With rev-vdW-DF2, we obtain for trigonal InGeSbS in P3m1, no. 156 an arithmetic mean of the Voigt and Reuss shear moduli of 17.55 GPa, a polycrystalline Young's modulus (Hill) of 43.77 GPa, a single-crystal elastic constant C11 of 79.53 GPa, a single-crystal elastic constant C12 of 20.32 GPa and a single-crystal elastic constant C13 of 18.41 GPa.
Calculations on cubic Mg<sub>2</sub>La in Fd-3m, no. 227 (at the lattice parameters of Mg<sub>2</sub>Y) with PBEsol+SOC (remark: doubtful) yield a density of states within about 0.2 eV of the Fermi energy of 0.872 states/eV per atom.
Calculations on HfAu2In in Fm-3m with DFT-PBEsol yield a theoretical energy band gap of 0.00 eV.
With DFT-r2SCAN, we obtain for trigonal In<sub>2</sub>GaPSb<sub>2</sub> in P3m1, no. 156 (remark: without LO-TO splitting) a highest-frequency Γ mode without LO–TO splitting of 304 1/cm.
With PET-OMat-S (machine-learned potential), we obtain for tetragonal ScRh<sub>2</sub>PtB in P4/mmm, no. 123 a single-crystal elastic constant C44 of 49.20 GPa, a polycrystalline Poisson's ratio ν (Hill average) of 0.325, a polycrystalline longitudinal elastic wave velocity v<sub>l</sub> of 5.310 km s⁻¹, a S-wave velocity of the polycrystalline material of 2.705 km s⁻¹ and a Debye temperature from elastic constants of 371.6 K.
With DFT-HSE06, we obtain for rhombohedral ordered GeS<sub>0.2</sub>Se<sub>0.6</sub>Te<sub>0.2</sub> in R3m, no. 160 ((0001) in-plane biaxial strain of +0.5%) a theoretical energy band gap of 0.58 eV.
Calculations on tetragonal ordered Cd<sub>0.8</sub>Mg<sub>0.2</sub>Te in I-4m2, no. 119 with PET-OMAD-S (machine-learned potential) (remark: without LO-TO splitting) yield a highest-frequency Γ mode without LO–TO splitting of 263 1/cm.
With DFT-HSE06, we obtain for tetragonal ZnGa<sub>2</sub>SiP<sub>4</sub> in I-42m, no. 121 a theoretical energy band gap of 2.17 eV.
Calculations on Ga3BNP3 in Cm with DFT-PBEsol yield a volume of 15.7 Å³ per atom.
With DFT-PBEsol, we obtain for tetragonal TiMo<sub>2</sub>Ru in I4/mmm, no. 139 (remark: without LO-TO splitting) a highest-frequency Γ mode without LO–TO splitting of 301 1/cm.
Calculations on cubic YTiIrZn in F-43m, no. 216 with LAK yield a volume of 18.7 Å³ per atom.
With r2SCAN+rVV10, we obtain for rhombohedral WSSe in R3m, no. 160 a theoretical minimum vertical band gap of 1.840 eV. As measured, WSSe (alloy, P63/mmc) has an optical gap of 1.77 eV (1 layer, micro-photoluminescence peak).
With HISS, we obtain for tetragonal LiKSTe<sub>4</sub> in I-4, no. 82 a theoretical minimum vertical band gap of 1.009 eV.
Calculations on rhombohedral ordered InP<sub>0.75</sub>Sb<sub>0.25</sub> in R3m, no. 160 with DFT-r2SCAN (remark: without LO-TO splitting) yield a highest-frequency Γ mode without LO–TO splitting of 323 1/cm.
Calculations on trigonal SnMoS<sub>3</sub>Te in P3m1, no. 156 with HSE06+D3(BJ) yield a volume of 21.1 Å³ per atom.
Calculations on rhombohedral LaInTe<sub>2</sub> in R3m, no. 160 with DFT-r2SCAN yield a theoretical minimum vertical band gap of 1.758 eV.